Calculated properties

Compound, Space group, Case, Method, Calculated Eg (direct) [eV], measured
ordered Sr0.5Ca0.5AlSiO4F, C2, "(010) plane strained biaxially by -2.25%, remaining dimensions unchanged", HSE06 hybrid DFT, 7.496, -
CdHgSSe, R3m, -, HSE06 hybrid DFT, 0.637, -
half-Heusler HfCoBi, -, -, GW (G₀W₀@r2SCAN), 1.730, -
Ba2ZrSnO6, Fm-3m, at p = 6 GPa, HSE06 hybrid DFT, 6.371, "BaZr0.5Sn0.5O3 (alloy, Pm-3m) at ambient pressure: band gap 4.2 eV (UV-vis diffuse reflectance at room temperature)"
Cu2ZnCl4, P-42m, -, DD-RSH-CAM, 5.370, -
ordered Cs0.5K0.5H, R3m, in the CsRbH2 lattice, optB88-vdW, 2.740, -
Sr2CaBN3, P4/mmm, -, HSE06 hybrid DFT, 1.656, -
CdN6, C2, uniaxial strain ∥ [100]: -1.2%, vdW-DF-cx, 2.368, -
SrCuN, P42/mmc, -, HLE17, 0.645, -
SrTiSi2O7, Cmcm, -, GW (G₀W₀@HSE06), 7.432, -
MgBiSbF12, P1, -, HSE06+D3(BJ), 5.247, -
InGa2AlSb4, I-4, -, DFT-LDA, 0.381, -
3R β-CuCNS, R3m, uniaxial strain ∥ [11-20]: +1%, HSE06 hybrid DFT, 3.753, "CuCNS (rhombohedral beta-CuCNS, R3m): smallest direct gap 3.84 eV (film, UV-vis absorption)"
AlGaSe5, I-4, at p = 0.5 GPa, r2SCAN+D3(BJ)-ATM, 2.095, -
ordered Mg0.5Cd0.25Zn0.25Se0.5S0.5, C2, -, HSE06 hybrid DFT, 2.990, -
InAl5As3Sb3, P3m1, -0.5% biaxial strain in the (11-20) plane, DFT (PBEsol), 0.329, -
cadmium dolomite (Cd0.5Mg0.5CO3), -, -, HSEsol, 6.542, -
ScPO4, Cmmm, on the lattice of ScSbO4, r2SCAN meta-GGA, 0.627, -
Sr2CAs2ClBr, Cm, -, r2SCAN+rVV10, 1.608, -
Ag3TaSe4, P-43m, -, AM05, 2.091, -
FrRbK2OBr2, I4mm, -, DSH, 4.223, -
TiSi3C4, P3m1, uniaxial strain ∥ [1-100]: +2.4%, M08-HX, 4.441, -
ordered SrZn1.5Cd0.5O3, C2, -, r2SCAN+D3(BJ), 1.444, -
Cu2TeCl6, R-3, -, HSE06+D3, 2.967, -
Sr2Cu2CdO2S2, I4/mmm, -, HSE06 hybrid DFT, 2.195, -
tin(II) fluoride, C2/m, -, HSE06 hybrid DFT, 3.254, -
NaAlSbH, P6_3mc, -, HSE06 hybrid DFT, 2.778, -
PbCdSnS3, P3m1, -, HSE03, 0.731, -
KLaO2, P6_3/mmc, -, HISS+SOC, 5.888, -
NaPt2Se3, R-3m, -, TASK, 1.252, -
sinoite (disilicon dinitride oxide), -, (010) in-plane biaxial strain of -3%, mBJ, 7.370, -
Sr4ZnO5, I4/mmm, -, HSE06 hybrid DFT, 3.878, -